DFT results

Fe3 Ni2 [Fmmm, #69] by DFT (PBEsol) → density of states within about 0.2 eV of the Fermi level 0.994 states/eV per atom, spin polarisation near the Fermi level -18.03 %, largest spin moment on one atom 2.414 μB [experiment: Fe0.6Ni0.4 (alloy, Fm-3m): ordered moment = 2.44 μB (polycrystal, for Fe, 298 K, disordered, neutron scattering)]
NiCu5 [C2/m], -0.75% biaxial strain in the (001) plane by DFT (PBEsol) → lattice constant a 4.306 Å, lattice constant b 7.471 Å, lattice constant c 4.349 Å, density 9.441 g/cm³, mean distance to the nearest neighbour 2.481 Å, shortest distance from Ni to its first shell of neighbours 2.488 Å
B1 N2 Sb1 [Cmm2, #35], lattice fixed to that of AlBN2 by rev-vdW-DF2 → mean distance to the nearest neighbour 1.503 Å, mean distance from the Sb site to its 3 nearest neighbours 1.908 Å
vacancy-ordered double perovskite Cs2PtCl6 [Fm-3m] by DFT-LDA → volume 26.5 Å³/atom [experiment: volume = 29.41 Å³/atom (diffraction)]
Ga1 In3 Se4 [P3m1, #156], (10-10) plane strained biaxially by -1% by PBE+D3(BJ) (remark: doubtful: the gap is so narrow that the bands may be inverted) → electron effective mass 0.06 m_e
BaMgTe2O7 [Ama2] by LAK (remark: doubtful) → hole mass (harmonic mean over directions) 1.816 m_e
Mo1 S4 W1, sheet, biaxial in-plane strain ε = +0.75% by DFT (PBEsol) → calculated smallest direct gap 1.735 eV
PbGeC2 [P-4m2], +1% uniaxial strain along [110] by PBE+D3 → calculated smallest direct gap 1.065 eV
Co2 Ni1 Pt1 Si4 [Pm, #6], (010) plane strained biaxially by +1% by DFT (PBEsol) → density of states within about 0.2 eV of the Fermi level 0.324 states/eV per atom, energy relative to the unstrained cell 1.223 meV/atom, mean in-plane stress, positive in tension 1.372 GPa
CuInBr4 [R-3m] by MACE-MPA-0 (machine-learned potential) → volume 30.0 Å³/atom
Al3 Ga1 N6 Y2 [Cm, #8] by DFT (PBEsol) → calculated smallest direct gap 2.485 eV
F5 K1 Mn1 Pd1 [Imma, #74] by DFT (r2SCAN) → calculated gap between filled and empty bands at the mesh's k-points, which can be wider than the band gap (0 if under 0.1 eV) 0.85 eV
cubic lanthanum aluminate, (111) plane strained biaxially by +2.4% by DFT (PBE) → calculated band gap 3.39 eV [experiment: unstrained LaAlO3 (amorphous): band gap = 5.6 eV]
Ge1 Si5 [P3m1, #156] by PET-OMat-S (machine-learned potential) → lowest optical phonon at the zone centre (negative if imaginary) 87.42 cm⁻¹
Al3 C5 Ta3 [P63/mmc, #194], uniaxial [1-100] strain of +0.5% by DFT (PBEsol) → mean transverse strain -0.138 %
Hf1 Mo2 O8 Ti1 [P2/m, #10], uniaxial [001] strain of +0.5% by DFT (PBEsol) → magnetic moment 0.33 μB/atom
zircon-type LuVO4 [I41/amd], +4.5% uniaxial strain along [001], other dimensions held by PET-OMat-S (machine-learned potential) (remark: without LO-TO splitting) → highest zone-center phonon 844 cm-1 [experiment: unstrained LuVO4 (I41/amd): highest zone-centre phonon = 899 cm⁻¹ (Raman)]
GaAs (gallium arsenide) by GW (G0W0 from PBE) → calculated smallest direct gap 0.963 eV [experiment: band gap = 1.43 eV (bulk)]
Li1 Mg6 Mn1 O8 [P4/mmm, #123] by PBE+U → largest spin moment on one atom 3.980 μB
Mn1 O3 Zr1 [R3c, #161] by rigid-ion Morse (force field) → bulk modulus 177 GPa
Co2 Ge1 Ni2 V1 [P3m1, #156], under 5 GPa by PET-MAD-S 1.6 (machine-learned potential) → volume 10.8 Å³/atom
Ba2 Fe1 O6 V1 [Pmm2, #25] by DFT (r2SCAN) → density of states within about 0.2 eV of the Fermi level 0.178 states/eV per atom, spin polarisation near the Fermi level -25.68 %, largest spin moment on one atom 3.580 μB
Mo1 S3 Se1 W1 [P3m1, #156], (0001) plane strained biaxially by -1% by rev-vdW-DF2 → hole mass (harmonic mean over directions) 0.772 m_e
Na2O (sodium oxide) [Pn-3m, #224] by DFT (PBEsol) (remark: doubtful) → hole mass (harmonic mean over directions) 0.792 m_e